- Ti2BeO4 in P2_1/c, monoclinic: r2SCAN+U largest atomic magnetic moment 0.72 μ_B, magnetisation μ0M 0.17 T, E(lowest non-FM order) − E(FM) -6 meV per magnetic atom
- Al2La in Imma, orthorhombic: DFT-r2SCAN ρ 4.15 g/cm³, decomposition energy (negative if stable) 31 meV/atom, E_coh 4.22 eV atom⁻¹, DOS at the Fermi level 0.57 per eV per atom; vs lab value: Al2La (Fd-3m): density = 4.74 g/cm³ (X-ray density)
- Sn3MoAs6 in P2_1, monoclinic: r2SCAN+rVV10 formation energy from the elements -0.08 eV atom⁻¹
- PdCu2GeO5 in P2_1, monoclinic: DFT-r2SCAN ρ 6.72 g/cm³, decomposition energy (negative if stable) 25 meV/atom, E_coh 4.40 eV atom⁻¹
- Sr2Mn3ZnGe4 in P-4m2: DFT-r2SCAN bulk modulus B0 62 GPa
- Zn3TeSe2O4 in P1, no spin: r2SCAN+rVV10 calculated Eg (direct) 1.24 eV
- Zr3B4 in Immm, orthorhombic: DFT-r2SCAN (remark: the magnetic order is undecided) net spin moment 0.03 μB per atom
- ZnLa2SrO5 in P2_1/c, monoclinic: DFT-r2SCAN calculated bandgap energy 4.09 eV
- Ca3Sc2O6 in R-3c: DFT-HSE06 calculated bandgap energy 5.08 eV
- MoZnN2 in R3m, rhombohedral: DFT-HSE06 HSE06 bulk modulus 269 GPa, modulus of rigidity from HSE06 118 GPa, HSE06 Young's modulus 308 GPa
- MoMg3N4 in P-1, triclinic: DFT-PBEsol shear modulus G 112 GPa, Young's modulus (Y) 268 GPa
- TiSr2SiO6 in P-1, triclinic, spin-restricted: DFT-r2SCAN formation energy from the elements -3.24 eV atom⁻¹
- Zn2Mg2SiN4 in P-1, triclinic: DFT-r2SCAN formation energy from the elements -0.79 eV atom⁻¹
- CmB2 in P6/mmm, hexagonal: DFT-r2SCAN ρ 11.90 g/cm³, E_coh 5.81 eV atom⁻¹, DOS at the Fermi level 0.333 per eV per atom
- Sb2SiS6 in C2/c, monoclinic: DFT-r2SCAN V/N 26.9 A^3/atom
- ScTm3S6 in C2/m, monoclinic: DFT-r2SCAN (remark: 4f levels left out) calculated bandgap energy 1.58 eV
- AlBO3 in Pna2_1, orthorhombic: DFT-r2SCAN bulk modulus B0 166 GPa; vs lab value: AlBO3 (R-3c): bulk modulus = 207.2 GPa (synchrotron powder XRD in a diamond anvil cell at room temperature)
- U3Si in I4/mmm, tetragonal: DFT-PBEsol bulk modulus B0 161 GPa; vs lab value: U3Si (I4/mcm): bulk modulus = 101.8 GPa
- Ni3Mn2Ge2 in P-4m2, tetragonal: DFT-r2SCAN V/N 13.1 A^3/atom
- Co5Pd3 in R-3m: DFT-r2SCAN (remark: the magnetic order is undecided) largest atomic magnetic moment 2.10 μ_B, magnetisation μ0M 1.20 T, magnitude of the spin polarisation of the Fermi-level density of states 59 %, E(lowest non-FM order) − E(FM) 4 meV per magnetic atom
- AlMnSi in P4/nmm, tetragonal: DFT-r2SCAN shear modulus G 81 GPa, Young's modulus (Y) 203 GPa
- VRhTe2 in P-3m1, trigonal: r2SCAN+rVV10 V/N 20.8 A^3/atom
- RhLu3O6 (0001) in R-3, rhombohedral: r2SCAN+rVV10 (remark: perhaps lowered by a distortion) surface energy γ 1.75 J m⁻²
- AlSiO2N (110) in Cc, monoclinic: DFT-r2SCAN (remark: may be polar) surface energy γ 1.67 J m⁻²